compound  space group  case  method  remark  result  measured
hexagonal SnCoTi  No. 189  -  r²SCAN  -  calculated band gap 0.00 eV  -
tetragonal W12AlNb2  No. 87  +3% shear strain between [110] and [001]  PET-MAD-S 1.6 (machine-learned potential)  -  strain energy per atom 5.056 meV/atom; shear stress 3.398 GPa  -
Li3AcBi2  P-3m1  -  r²SCAN  -  electron effective mass m* 0.29 m_0  -
orthorhombic AlHf3N  No. 63  -  GGA-PBEsol  -  mean atomic volume 16.4 Å3/atom  -
alpha-tantalum hemicarbide  No. 164  -1.5% biaxial strain in the (10-10) plane  HSE06  -  electronic density of states near the Fermi level (within about 0.2 eV) 0.191 states/eV per atom  -
rhombohedral RhNaS2  No. 160  -  r²SCAN  -  hole conductivity effective mass (directional harmonic mean) 1.502 m_0; Hill-averaged shear modulus GH 31.57 GPa; Hill-averaged Young's modulus 83.01 GPa; C11 156.4 GPa; C12 54.75 GPa  -
B1 lanthanum nitride  -  at 6 GPa  GGA-PBEsol  -  mean atomic volume 17.4 Å3/atom  LaN (Fm-3m) at ambient pressure: volume 18.62 Å³/atom (diffraction)
tetragonal CuAg2BaF8  No. 82  at 15 GPa  MS-PBEl  -  electronic density of states near the Fermi level (within about 0.4 eV) 0.230 states/eV per atom; spin polarization near the Fermi level 22.03 %; largest atomic spin magnetic moment 0.703 Bohr magnetons  -
cubic Ir4Fe11Mn  No. 221  +0.8% biaxial strain in the (001) plane  OFR2  -  mean atomic volume 12.4 Å3/atom  -
trigonal Zn2Ag2Sr3Sb4  No. 164  -  HSE06  doubtful: it includes the strain energy of another functional's geometry  formation enthalpy -0.73 eV/atom  -
tetragonal Pt5Mo3  No. 123  -  PET-OMat-S (machine-learned potential)  -  B0 242 GPa  -
trigonal Al2Mg2Se5  No. 164  +4.5% shear strain between [1-100] and [0001]  PET-OMat-S+D3(BJ) (machine-learned potential)  -  strain energy per atom 0.955 meV/atom; shear stress 0.234 GPa  -
orthorhombic Al3B4P5As2  No. 44  +1.5% biaxial strain in the (010) plane  PET-OMAD-S+D3(BJ) (machine-learned potential)  -  mean atomic volume 15.5 Å3/atom  -
WV2S2Se4  P3m1  +4.5% shear strain between [11-20] and [1-100]  r2SCAN+D3(BJ)  -  largest atomic spin magnetic moment 1.091 Bohr magnetons; strain energy per atom 7.727 meV/atom; shear stress 2.741 GPa  -
triclinic C28H14I2N4  No. 2  -  M06-SX  -  calculated band gap 0.42 eV  -
Rb3NiH6  Fm-3m  -  GGA-PBEsol  -  electronic density of states near the Fermi level (within about 0.2 eV) 0.318 states/eV per atom; Hill-averaged shear modulus GH 10.91 GPa; Hill-averaged Young's modulus 27.83 GPa; C11 35.50 GPa; C12 13.31 GPa; C44 10.78 GPa  -
trigonal PtCo2  No. 164  +1% biaxial strain in the (0001) plane  r2SCAN-L  -  electronic density of states near the Fermi level (within about 0.2 eV) 0.870 states/eV per atom; average band velocity magnitude at EF 3.861 10⁵ m/s; spin polarization near the Fermi level -62.25 %; largest atomic spin magnetic moment 1.866 Bohr magnetons; strain energy per atom 2.709 meV/atom; mean in-plane stress σ∥ (positive = tensile) 4.027 GPa  -
orthorhombic iron telluride  No. 63  on the lattice of VTe  GGA-PBEsol  -  magnetic moment 0.00 μB per atom  -
LiAgC2  P-6m2  +3% biaxial strain in the (0001) plane, other dimensions held  GGA-PBEsol  -  electron effective mass m* 0.33 m_0  -
monoclinic WLaO4  No. 15  -  GGA-PBEsol  -  electronic density of states near the Fermi level (within about 0.4 eV) 0.440 states/eV per atom  -
hexagonal Co3FeHf2  No. 194  -  r²SCAN  -  magnetic moment 0.87 μB per atom  -
trigonal Al2InNSb2  No. 156  on the lattice of InAl2NAs2  LDA  -  electronic density of states near the Fermi level (within about 0.4 eV) 0.333 states/eV per atom  -
hexagonal ordered Sc3Ga0.5Al0.5  No. 187  -  MACE-MPA-0 (machine-learned potential)  -  lowest zone-center optical phonon frequency (negative if imaginary) 89.12 cm^-1  -
ZrTi4Se10  P-3m1  at 3 GPa  r2SCAN+D3(BJ)  -  a 3.541 angstrom; c lattice constant 28.95 angstrom; volumetric mass density 5.666 g/cm^3; ⟨dNN⟩ 2.556 angstrom; minimum first-shell distance around Zr 2.635 angstrom; longest Zr–neighbour distance in the first coordination sphere 2.635 angstrom  -